Simulation summary

Formula  Symmetry  Method  Volume [Å³/atom]  measured
Na5CoO2S  P4/mmm  r²SCAN  18.4  volume 18.92 Å³/atom (diffraction)
K3BP2  P42/mnm  r²SCAN  31.6  K3BP2 (C2/c): volume 29.20 Å³/atom (diffraction)
WCo2Ni  Ama2  r²SCAN  11.5  -
Rb3MoCl6  R-3  r2SCAN+U  32.6  -
LuFeO3  Cmcm  r2SCANh  10.6  LuFeO3 (Pnma): volume 10.94 Å³/atom (diffraction)
Na2MoO4 (disodium molybdate)  Cmcm  r²SCAN  14.9  Na2MoO4 (Fd-3m): volume 13.50 Å³/atom (298 K, diffraction)
ZnIn2S4  P-3m1  r2SCAN+rVV10  23.1  ZnIn2S4 (R3m): volume 22.90 Å³/atom (diffraction)
Fe4F13  P4/mmm  r2SCAN+U  13.3  -